First-principles data

Calculations on InAlN2 in R-3m (pressure: 2.5 GPa) with LDA yield a calculated smallest direct gap of 2.228 eV. In the lab, Al0.5In0.5N (alloy, wurtzite, P63mc) shows an optical gap of 2.56 eV (film, sputtered on sapphire, degenerate n-type 10^20-10^21 cm-3, Burstein-Moss shifted).

Calculations on B2 ruthenium monoaluminide with PBEsol yield a Poisson's ratio (Hill average) of 0.276, a longitudinal speed of sound in a polycrystal of 6.826 km/s, a transverse speed of sound in a polycrystal of 3.796 km/s and an elastic Debye temperature of 532.8 K. Experiment gives RuAl (Pm-3m) a Poisson's ratio of 0.28 (polycrystal, experimental column of Table 8).

Calculations on SrCuH4 in I4/mcm with PBEsol yield an energy of formation of -0.1 eV per atom.

With HISS, we obtain for Fe6In5Pb in Immm a net moment of 1.3 μB per atom.

Calculations on ScNiSn in F-43m with LDA (remark: without LO-TO splitting) yield a top optical phonon of 234 cm⁻¹.

Calculations on MnNiIrSn in Pmmm with MACE-MPA-0 (machine-learned potential) (remark: without LO-TO splitting) yield a top optical phonon of 231 cm⁻¹.

Calculations on CsLi2Sb in Pmmn with PBEsol (remark: doubtful) yield a hole mass (harmonic mean over directions) of 0.357 m_e.

Calculations on Si6SnC2Ge3 in Fmm2 with HSE06 yield a bulk modulus of 100 GPa.

Calculations on gamma-CuBr in F-43m with LAK yield a calculated smallest direct gap of 1.015 eV. In experiments on it, the band gap is 3.07 eV (1.6 K).

Calculations on BaZn in Cmcm with LDA yield a density of states within about 0.2 eV of the Fermi level of 0.737 states/eV per atom and a mean Fermi velocity of 3.391 10⁵ m/s.

With r2SCAN+SOC, we obtain for L12 Ni3Pd in Pm-3m a density of states within about 0.2 eV of the Fermi level of 1.314 states/eV per atom, a largest spin moment on one atom of 0.832 μB and a largest orbital moment on one atom, in size of 0.060 μB.

With optB88-vdW, we obtain for In3BN3P in P3m1 a volume of 15 Å³ per atom.

With optB86b-vdW, we obtain for C54 TiGe2 in Fddd (-0.5% biaxial strain in the (001) plane) a density of states within about 0.2 eV of the Fermi level of 0.371 states/eV per atom, an energy relative to the unstrained cell of 0.601 meV/atom and a mean in-plane stress, positive in tension of -1.093 GPa.

Calculations on monoclinic barium carbonate with LC-ωPBE+SOC yield a calculated band gap of 11.9 eV.

Calculations on Co3NiMn4 in Im-3m with MACE-MPA-0 (machine-learned potential) yield an energy of formation of -0.1 eV per atom.

Calculations on ThOHBr in R-3m with rVV10 yield a bulk modulus of 49 GPa.